Calculated properties

PBEsol predicts that Ni2 Pd4 Y1 (Cmmm, orthorhombic) has a bulk modulus of 166 GPa.
r2SCAN+U predicts that Mn6 O7 Zn1 (R3, rhombohedral) has a bulk modulus of 123 GPa.
r2SCAN+U predicts that Ge2 O6 Sr1 V1 (Pbcn, orthorhombic) has a shear modulus of 52 GPa and a Young's modulus of 132 GPa.
r2SCAN+rVV10 predicts that I2 O1 W1 (Pm, monoclinic) has a density of 5.80 g/cm³, an energy above competing phases of 53 meV/atom, a cohesive energy of 4.41 eV/atom and a states at Fermi level of 0.10 per eV per atom.
r²SCAN predicts that Si2 Y5 (P1, triclinic) has a theoretical band gap of 0.00 eV.
r2SCAN+U predicts that Ni3ZrO5 (Pc) has a formation energy of -2.06 eV per atom.
r2SCAN+rVV10 gives S4 W1 (Pc, monoclinic) a volume of 27.8 Å³ per atom.
r2SCAN+rVV10 predicts that Cu5 Sb3 Th1 (Pm, monoclinic) has a density of 8.83 g/cm³, an energy above competing phases of 44 meV/atom, a cohesive energy of 4.21 eV/atom and a states at Fermi level of 0.29 per eV per atom.
r2SCAN+U gives copper(II) metaborate (Pc, monoclinic) a volume of 8.2 Å³ per atom. In the lab, CuB2O4 (I-42d) shows a volume of 8.90 Å³/atom (diffraction).
r²SCAN predicts that C1 Fe3 Sc1 (Pm-3m, cubic) (remark: the magnetic order is undecided) has a largest atomic moment of 2.02 μB, a magnetisation of 0.00 T, a size of the spin polarisation at Fermi level of 0.00 % and a lead of parallel spins over the best other order of -20 meV per magnetic atom.
HSE06 gives Cu2GeSb2S6 (Cm) a theoretical band gap of 1.74 eV.
r²SCAN predicts that Al2 Co1 (P-3m1, trigonal) has a volume of 12.5 Å³ per atom.
r2SCAN+U predicts that ferric orthophosphate (C222_1, orthorhombic) has a bulk modulus of 9 GPa. When FePO4 (P3121) is measured, the bulk modulus is 24.2 GPa (high-pressure neutron powder diffraction).
r²SCAN gives Be1 F7 Li1 Ti1 (R3, rhombohedral) a volume of 15.2 Å³ per atom.
r2SCAN+U predicts that Ni2CoO3 (P63/mmc) has a bulk modulus of 205 GPa.
r2SCAN+rVV10 predicts that In1 Ni2 Sb3 (Imm2, orthorhombic) has a magnetic moment of 0.00 μB per atom.
r²SCAN gives Ge1 Re4 Tc5 (Amm2, orthorhombic) a bulk modulus of 327 GPa.
r2SCAN+rVV10 gives Ga2 O5 Sn2 (C2/c, monoclinic) a density of 6.11 g/cm³, an energy above competing phases of 39 meV/atom and a cohesive energy of 4.83 eV/atom.
r2SCAN+rVV10 predicts that LaHfNbO5 (P21) has a magnetic moment of 0.00 μB per atom.
r²SCAN predicts that the (31-1) surface of W2Al4Si (P2/m) has a work function of 4.57 eV.
r²SCAN gives Al2 Cr1 Li5 Nb2 O10 (R-3m, rhombohedral) a largest atomic moment of 2.36 μB, a magnetisation of 0.00 T and a lead of parallel spins over the best other order of -91 meV per magnetic atom.
r²SCAN gives N5 Sc1 Ti3 (P-1, triclinic) a density of 4.35 g/cm³, an energy above competing phases of 80 meV/atom and a cohesive energy of 6.40 eV/atom.
r²SCAN predicts that Co1 Ge1 Sn1 (Pc, monoclinic) has a density of 7.69 g/cm³, an energy above competing phases of 99 meV/atom, a cohesive energy of 3.93 eV/atom and a states at Fermi level of 0.32 per eV per atom.
r²SCAN gives Al1 Fe3 Ti2 (Cmcm, orthorhombic) a density of 5.87 g/cm³, an energy above competing phases of 30 meV/atom, a cohesive energy of 4.77 eV/atom and a states at Fermi level of 0.53 per eV per atom.
r2SCAN+rVV10 predicts that Bi2 Hf1 Mn1 S6 (P2_1/c, monoclinic) has a formation energy of -0.96 eV per atom.
r2SCAN+U predicts that F6 Ni1 Pd2 (P6_3/mcm, hexagonal) has a density of 4.50 g/cm³ and an energy above competing phases of 122 meV/atom.
r²SCAN predicts that Mg3Fe2H14 (P-4) has a shear modulus of 35 GPa and a Young's modulus of 87 GPa.
r²SCAN predicts that Al1 Ge2 N3 (Pca2_1, orthorhombic) has a formation energy of -0.56 eV per atom.
r2SCAN+rVV10 predicts that Ni4 P1 Se4 Y1 (C2/m, monoclinic) has a volume of 18.2 Å³ per atom.
r²SCAN predicts that Cs3 F8 Re1 (I4/mmm, tetragonal) has a formation energy of -2.71 eV per atom.
r2SCAN+rVV10 gives F8 Se1 Ti1 (I-4, tetragonal) a magnetic moment of 0.00 μB per atom.
r²SCAN gives Nb1 Pt3 Si1 (P4/mbm, tetragonal) a density of 14.88 g/cm³, an energy above competing phases of 342 meV/atom, a cohesive energy of 6.07 eV/atom and a states at Fermi level of 0.51 per eV per atom.